Computed values

- cubic F3V (space group Pm-3m), spin-parallel state: DFT (PBEsol) density of electronic states g(E) within roughly 0.4 eV on either side of the Fermi level 0.590 states/eV per atom, near-EF spin polarization 99.98 %, largest atomic spin magnetic moment 1.854 Bohr magnetons
- AlB2-type TiB2 (space group P6/mmm): DFT (PBEsol) density of electronic states g(E) within roughly 0.2 eV on either side of the Fermi level 0.130 states/eV per atom
- pyrochlore Lu2V2O7 (space group Fd-3m): HSE06 hybrid DFT net spin moment 0.18 μ_B/atom [measured: saturation moment per atom = 0.169 μB (pyrochlore, 4.2 K)]
- Pt4CuAl3 (space group P2/m), on the lattice of Ag4CuAl3: r2SCAN meta-GGA mean NN distance 2.665 Å, mean distance between the platinum site and the 12 closest atoms 2.830 Å
- tetragonal Cu6MnTa (space group P4/mmm): PET-OMat-S (machine-learned potential) (remark: without LO-TO splitting) top zone-centre optical mode 258 cm-1
- trigonal Al4Cu5Pt (space group P3m1), (0001) in-plane biaxial strain of -2.4%: r2SCAN meta-GGA cell length a 2.646 Å, c 21.61 Å, ρ_calc 7.863 g/cm^3, mean NN distance 2.569 Å, shortest Al–X distance (X in the first shell) 2.535 Å, maximum distance from Al to its first-shell neighbors 2.891 Å
- trigonal TaV5 (space group P-3m1): DFT (PBEsol) density of electronic states g(E) within roughly 0.2 eV on either side of the Fermi level 1.620 states/eV per atom
- TiCo4Pt3 (space group I4/mmm), at 9 GPa: PBEsol+SOC density of electronic states g(E) within roughly 0.2 eV on either side of the Fermi level 0.999 states/eV per atom, largest atomic spin magnetic moment 1.278 Bohr magnetons, max. abs. orbital moment on a single atom 0.072 Bohr magnetons
- tetragonal AuBaSiZn2 (space group I4mm): r2SCAN meta-GGA mean atomic volume 21.4 A^3/atom
- zinc-blende HgTe: PET-OMat-S+D3(BJ) (machine-learned potential) mean atomic volume 35.2 A^3/atom [measured: volume = 34.01 Å³/atom (diffraction)]
- Yb2Co3NiSi4 (space group C222): DFT (PBEsol) (remark: doubtful) density of electronic states g(E) within roughly 0.2 eV on either side of the Fermi level 1.178 states/eV per atom
- CdTiO3 (space group Pnma): DFT (PBEsol) ΘD (elastic) 569.1 K
- monoclinic Mg2O4SnZn (space group P2/m), under 16 GPa: r2SCAN meta-GGA (remark: doubtful: the gap is so narrow that the bands may be inverted) conduction-band effective mass 0.39 m_e
- monoclinic Mg2S5Se2Zn5 (space group Cm): HSE06 hybrid DFT strong-absorption onset (α = 10 μm⁻¹) 4.318 eV, reflectivity R(λ = 589 nm) 15.98 %, n at 589 nm 2.332, optical constant k at λ = 589 nm 0.000, n at 193 nm 3.228, optical constant k at λ = 193 nm 1.358
- rhombohedral Mn2O6SnZn (space group R3), spin-restricted: RPA@r²SCAN ΔE vs. FM start 1372 meV per Mn atom
- monoclinic C2TaZr2 (space group C2/c): PET-OMat-S (machine-learned potential) formation energy per atom -0.76 eV per atom